Calculations on ScInN2 [R-3m] with PBEsol yield an electron band mass of 0.69 m_0.

Calculations on CuVS2 [P-3m1] with HSE06 (remark: not the ground state) yield a net magnetic moment μ of 0.50 μ_B/atom.

With PBE0@PBE, we obtain for GaN (gallium nitride) (+2% uniaxial deformation along [1-100], cell otherwise fixed) a theoretical minimum vertical band gap of 3.670 eV. As measured, unstrained GaN (hexagonal, P63mc) has a band gap of 3.36 eV (300 K).

Calculations on AlB7N8 [Cmm2] (-1% [001] uniaxial strain) with PBE+D3(BJ) yield a theoretical minimum vertical band gap of 4.026 eV.

Calculations on ZnFeO2 [P4/mmm] with r2SCAN yield a formation enthalpy of -1.31 eV/atom.

With WC, we obtain for anti-K2NiF4-type Ca4P2O a harmonic mean of the directional hole effective masses of 0.518 m_0.

With HSE06@PBE, we obtain for Sr3GeSe [P3m1] a theoretical band-gap energy of 0.70 eV.

Calculations on a 2D slab of InS (indium monosulfide) with PBEsol yield a theoretical minimum vertical band gap of 2.008 eV.

Calculations on CoPd [Pmm2] (moments aligned ferromagnetically) with SCAN yield a net magnetic moment μ of 1.13 μ_B/atom. In experiments on CoPd (alloy, Fm-3m), the saturation moment per atom is 1.165 μB (magnetic induction).

Calculations on Ba10InAl10Sb [Pmm2] with MACE-MPA-0 (machine-learned potential) (remark: without LO-TO splitting) yield a top zone-centre optical mode of 261 cm-1.

With PBEsol, we obtain for Zn2SSe [Pmn21] (biaxially strained by +0.8% in the (010) plane) a V/N of 20.9 A^3/atom.

Calculations on Co2NiSi6 [P-3m1] (biaxially strained by -0.5% in the (0001) plane) with PBEsol yield a V/N of 12.5 A^3/atom.

With PBE, we obtain for a 2D slab of YCl3 (yttrium chloride) (strained +0.75% along both in-plane axes) (remark: without LO-TO splitting) a top zone-centre optical mode of 297 cm-1.

Calculations on PbHgTe2 [R3m] (biaxially strained by +1.2% in the (0001) plane) with MACE-MPA-0+D3(BJ) (machine-learned potential) yield a total energy per atom referenced to zero strain of 1.557 meV per atom and a mean biaxial stress (tension positive) of 0.557 GPa.

Calculations on LaGdO3 [P3m1] with PBEsol yield a formation enthalpy of -3.53 eV/atom.

With TPSS, we obtain for AgAu3O2 [R-3m] a V/N of 17.9 A^3/atom.

With HSEsol, we obtain for InGaAlP3 [P3m1] (+3% biaxial strain in the (0001) plane) a theoretical band-gap energy of 1.57 eV.

Calculations on TaReTe4 [P-3m1] (at 6 GPa) with WC yield a N(E) within ~0.4 eV of EF of 0.778 states/eV per atom.

Calculations on SbNiO3 [R-3c] with PBEsol yield a N(E) within ~0.2 eV of EF of 0.459 states/eV per atom.

Calculations on ReMoO6 [P4212] (biaxially strained by -2% in the (100) plane) with PBEsol yield a N(E) within ~0.4 eV of EF of 0.152 states/eV per atom, a total energy per atom referenced to zero strain of 11.00 meV per atom and a mean biaxial stress (tension positive) of -6.932 GPa.

With WC, we obtain for Ni2GeSi [Pmn21] a N(E) within ~0.2 eV of EF of 0.311 states/eV per atom.

Calculations on Ta2Nb2VN5 [C2/m] with optB88-vdW yield a theoretical band-gap energy of 0.00 eV.

Calculations on CSi3 [R-3m] with PBEsol yield a V/N of 15.4 A^3/atom.

With GW (G₀W₀@PBEsol), we obtain for rock-salt strontium selenide [Fm-3m] a theoretical minimum vertical band gap of 4.104 eV. Measurements on it find a smallest direct gap of 4.47 eV (NaCl type, single crystal, 2 K, direct gap at X point).